First-principles data

Task: estimate the PBEsol result for Fe₂Ni (I4/mmm, No. 139) (under 3 GPa).
Answer: mean atomic volume 11 Å³ per atom

Experimentally, TaB2 (P6/mmm) has a volume of 8.81 Å³/atom (diffraction).
Q: What does revTPSS give for hexagonal TaB₂?
A: The mean atomic volume is 9 Å³ per atom.